compound, space group, functional, remark, result, experiment
FeAlO3, Pna2_1, r2SCAN, -, maximum atomic magnetic moment μ_max 3.71 μ_B; J_s 0.00 T; energy change from FM to the most stable non-FM ordering -263 meV per magnetic atom, "saturation moment per atom = 0.08 μB (orthorhombic, powder, approximate, spontaneous magnetization per Fe)"
Na2HgMoF4, I4/m, r2SCAN+U, -, maximum atomic magnetic moment μ_max 2.03 μ_B; J_s 0.00 T; energy change from FM to the most stable non-FM ordering -286 meV per magnetic atom, -
LiGdO2, P2_1/c, r2SCAN, -, maximum atomic magnetic moment μ_max 6.86 μ_B; J_s 0.00 T; energy change from FM to the most stable non-FM ordering -4 meV per magnetic atom, -
NaPrCr2O6, Cmmm, r2SCAN, 4f moments left out, maximum atomic magnetic moment μ_max 1.57 μ_B; J_s 0.00 T; absolute value of the spin polarization at E_F 0.0 %; energy change from FM to the most stable non-FM ordering -74 meV per magnetic atom, -
MnNiSb, P6_3mc, r2SCAN, -, maximum atomic magnetic moment μ_max 3.96 μ_B; J_s 0.94 T; absolute value of the spin polarization at E_F 52 %; energy change from FM to the most stable non-FM ordering 100 meV per magnetic atom, "MnNiSb (C1_b half-Heusler, F-43m): saturation magnetisation = 0.842 T; MnNiSb (half-Heusler, F-43m): ordered moment = 3.85 μB (for Mn, spin moment only, XMCD sum rules)"
LuMnO3, Pnma, r2SCAN+U, -, maximum atomic magnetic moment μ_max 3.34 μ_B; J_s 0.85 T, "ordered moment = 3.37 μB (for Mn, 8 K, neutron powder diffraction)"
Mn4SnTe5, I4/mmm, r2SCAN+rVV10, -, maximum atomic magnetic moment μ_max 4.16 μ_B; J_s 0.00 T; absolute value of the spin polarization at E_F 0.0 %; energy change from FM to the most stable non-FM ordering -344 meV per magnetic atom, -
CaAcV2O6, Pmc2_1, r2SCAN, the magnetic order is undecided, maximum atomic magnetic moment μ_max 1.08 μ_B; J_s 0.00 T; absolute value of the spin polarization at E_F 0.0 %; energy change from FM to the most stable non-FM ordering -40 meV per magnetic atom, -
spinel CoCr2O4, Fd-3m, r2SCAN+U, -, maximum atomic magnetic moment μ_max 2.48 μ_B; J_s 0.48 T; energy change from FM to the most stable non-FM ordering -50 meV per magnetic atom, "net moment = 0.0114 μB/atom (the net moment of a conical spiral, on a single crystal)"
Hf3TaFe8, P3m1, r2SCAN, -, maximum atomic magnetic moment μ_max 2.57 μ_B; J_s 1.04 T; absolute value of the spin polarization at E_F 16 %; energy change from FM to the most stable non-FM ordering 46 meV per magnetic atom, "Hf3TaFe8 (P63/mmc): ordered moment = 1.02 μB (for Fe, 2 K, neutron powder diffraction)"
ThFe2Ni3, P6/mmm, r2SCAN, -, maximum atomic magnetic moment μ_max 2.85 μ_B; J_s 0.88 T; absolute value of the spin polarization at E_F 48 %; energy change from FM to the most stable non-FM ordering 47 meV per magnetic atom, -
Cs2AgF6, I4/mmm, r2SCAN+rVV10, the magnetic order is undecided, maximum atomic magnetic moment μ_max 0.37 μ_B; J_s 0.00 T; energy change from FM to the most stable non-FM ordering -1 meV per magnetic atom, -
PbNi(SeO3)2, Cmc2_1, PBE, -, maximum atomic magnetic moment μ_max 1.55 μ_B; J_s 0.00 T; energy change from FM to the most stable non-FM ordering -9 meV per magnetic atom, -
CsGd2Pt7, R-3m, r2SCAN, -, maximum atomic magnetic moment μ_max 7.03 μ_B; J_s 0.65 T; absolute value of the spin polarization at E_F 13 %; energy change from FM to the most stable non-FM ordering 0.0 meV per magnetic atom, -
Li2FeF4, C2/m, r2SCAN+U, the magnetic order is undecided, maximum atomic magnetic moment μ_max 3.42 μ_B; J_s 0.62 T; energy change from FM to the most stable non-FM ordering 0.0 meV per magnetic atom, -
orthorhombic MnFeP, Pnma, r2SCAN, -, maximum atomic magnetic moment μ_max 3.33 μ_B; J_s 1.34 T; absolute value of the spin polarization at E_F 15 %; energy change from FM to the most stable non-FM ordering 15 meV per magnetic atom, ordered moment = 2.6 μB (for Mn)
NaLaCo2O6, P21, r2SCAN, -, maximum atomic magnetic moment μ_max 2.32 μ_B; J_s 0.62 T; absolute value of the spin polarization at E_F 8 %; energy change from FM to the most stable non-FM ordering 46 meV per magnetic atom, -
SrCaFeOsO6, P21, r2SCAN, the magnetic order is undecided, maximum atomic magnetic moment μ_max 3.79 μ_B; J_s 0.00 T, -
Cs2BaEuI6, P3, PBE, -, maximum atomic magnetic moment μ_max 6.92 μ_B; J_s 0.13 T; energy change from FM to the most stable non-FM ordering 0.0 meV per magnetic atom, -
NiPd8Al, Cmmm, PBE, -, maximum atomic magnetic moment μ_max 0.69 μ_B; J_s 0.12 T; absolute value of the spin polarization at E_F 30 %; energy change from FM to the most stable non-FM ordering 4 meV per magnetic atom, -
Ca2AlOsO6, P2_1/c, r2SCAN, -, maximum atomic magnetic moment μ_max 1.32 μ_B; J_s 0.00 T; energy change from FM to the most stable non-FM ordering -51 meV per magnetic atom, -
K4FeO3, R3, r2SCAN+rVV10, -, maximum atomic magnetic moment μ_max 3.09 μ_B; J_s 0.29 T; energy change from FM to the most stable non-FM ordering 1 meV per magnetic atom, -
Hg4CoI10, I-4, r2SCAN+U, the magnetic order is undecided, maximum atomic magnetic moment μ_max 2.60 μ_B; J_s 0.04 T; energy change from FM to the most stable non-FM ordering 0.0 meV per magnetic atom, -
K2VBr4F2, I4/mmm, r2SCAN+U+rVV10, -, maximum atomic magnetic moment μ_max 0.74 μ_B; J_s 0.00 T; energy change from FM to the most stable non-FM ordering -1 meV per magnetic atom, -
BiAlIrO6, P312, HSE06, -, maximum atomic magnetic moment μ_max 1.15 μ_B; J_s 0.00 T; energy change from FM to the most stable non-FM ordering -70 meV per magnetic atom, -
CrNi8Ga, P4/m, r2SCAN+rVV10, -, maximum atomic magnetic moment μ_max 2.36 μ_B; J_s 0.64 T; absolute value of the spin polarization at E_F 36 %; energy change from FM to the most stable non-FM ordering 39.1 meV per magnetic atom, -
ZnMnO2, Pmn2_1, r2SCAN+U, -, maximum atomic magnetic moment μ_max 4.00 μ_B; J_s 0.00 T; energy change from FM to the most stable non-FM ordering -84 meV per magnetic atom, -
Rb3Co2O5, P1, r2SCAN+U, the magnetic order is undecided, maximum atomic magnetic moment μ_max 2.87 μ_B; J_s 0.05 T; energy change from FM to the most stable non-FM ordering -276 meV per magnetic atom, -
Rb2KNiF6, I4/mmm, r2SCAN+U, the magnetic order is undecided, maximum atomic magnetic moment μ_max 0.89 μ_B; J_s 0.07 T; energy change from FM to the most stable non-FM ordering 0.0 meV per magnetic atom, -
KCu2ClF5, Ima2, r2SCAN+rVV10, -, maximum atomic magnetic moment μ_max 0.97 μ_B; J_s 0.00 T; absolute value of the spin polarization at E_F 32 %; energy change from FM to the most stable non-FM ordering -49.4 meV per magnetic atom, -
Cs2FeCrS4, Imm2, r2SCAN, -, maximum atomic magnetic moment μ_max 3.59 μ_B; J_s 0.37 T, -
TlCrSe2, P6_3/mmc, r2SCAN, the magnetic order is undecided, maximum atomic magnetic moment μ_max 2.99 μ_B; J_s 0.37 T; absolute value of the spin polarization at E_F 80 %; energy change from FM to the most stable non-FM ordering 2.1 meV per magnetic atom, -